| formula | symmetry | case | measured | theory | V/N [Å³ per atom] |
|---|---|---|---|---|---|
| HfMoN2 | P-3m1 | +0.75% [1-100] uniaxial strain | - | r²SCAN | 10.9 |
| orthorhombic PtSi | Pnma | - | volume = 14.79 Å³/atom (diffraction) | PET-OMat-S (machine-learned potential) | 15.3 |
| ScYO3 | P63/mmc | at 3 GPa | - | GGA-PBE | 14.0 |
| Ni2Cu5 | R-3m | under biaxial strain of +2.4% in the (0001) plane | - | DFT-LDA | 11.0 |
| NbOsO4 | Cmmm | -1% [100] uniaxial strain | - | MACE-MPA-0 (machine-learned potential) | 11.6 |
| CuAu-ordered In0.5Ga0.5P | - | - | - | GFN1-xTB (tight binding) | 24.1 |
| Au2In6Sn | P-3m1 | P-3m1 atomic arrangement with 17% mixed pairs | - | r²SCAN | 25.8 |
| CdMnSeTe | Cm | - | - | GGA-PBEsol | 29.1 |